NaBC4O8 (Cmcm): theory against experiment

Volume. Calculations give 11.58 Å³/atom with DFT (r2SCAN). Measurements give 11.74 Å³/atom (295 K, diffraction).